Computed values

Q: What does PBEsol give for wurtzite AgBr in P63mc (remark: doubtful)?
A: The low-frequency dielectric constant is 7.1.
In experiments on AgBr (phase not stated), the static permittivity is 12.5 (low-frequency).

Task: estimate the PBEsol result for Sn3SiO8 in Cmmm (remark: doubtful).
Answer: low-frequency dielectric constant 13.2

Q: What does PBEsol give for anatase HfO2 in I41/amd?
A: The low-frequency dielectric constant is 12.8.
When HfO2 (phase not stated) is measured, the static permittivity is 25 (bulk value).

Task: estimate the PBE result for wurtzite GaN in P63mc (at 9 GPa).
Answer: low-frequency dielectric constant 10.1
As measured, GaN (hexagonal, P63mc) at ambient pressure has a static permittivity of 9 (298 K).

Task: estimate the r2SCAN+D3(BJ) result for the indium gallium aluminum nitride InGaAl2N4 in #111 (+6.75% shear strain between [110] and [001]).
Answer: low-frequency dielectric constant 9.5

Q: What does PBEsol give for rock-salt barium selenide in #225 (-0.75% biaxial strain in the (001) plane)?
A: The low-frequency dielectric constant is 13.4.
Experiment gives unstrained BaSe (Fm-3m) a static permittivity of 10.7.

Task: estimate the PBEsol result for the indium gallium phosphide InGa2P3 in #119 (-3.6% uniaxial strain along [100]) (remark: doubtful).
Answer: low-frequency dielectric constant 13.1

Task: estimate the PBE+D3(BJ) result for the cesium mercury telluride Cs2HgTe in #225.
Answer: low-frequency dielectric constant 13.0

Task: estimate the PBEsol result for ZrGeO4 (zirconium germanate) in #119.
Answer: low-frequency dielectric constant 13.2

Task: estimate the BLYP result for the zirconium titanium cobalt arsenide ZrTiCo2As2 in #115 (remark: doubtful).
Answer: low-frequency dielectric constant 31.7

Q: What does PBEsol give for NaYS2 (sodium yttrium sulfide) in #166?
A: The low-frequency dielectric constant is 13.2.

Q: What does PBE give for the yttrium gallium aluminum nitride YGaAlN3 in #8 (+3% uniaxial strain along [100], other dimensions held)?
A: The low-frequency dielectric constant is 14.3.

Q: What does PBEsol give for zinc-blende ZnS in #216?
A: The low-frequency dielectric constant is 9.0.
Experimentally, ZnS (F-43m) has a static permittivity of 8.3 (sphalerite, mineral).

Task: estimate the PBE result for Al3PAs2 in Imm2 (+1% uniaxial strain along [100]).
Answer: low-frequency dielectric constant 11.2

Task: estimate the PBEsol result for BaSb2O6 (barium antimonate) in #162 (-1.2% biaxial strain in the (11-20) plane).
Answer: low-frequency dielectric constant 9.7

Task: estimate the LDA result for cubic strontium titanate.
Answer: low-frequency dielectric constant 868.9
As measured, SrTiO3 (Pm-3m) has a static permittivity of 300 (cubic).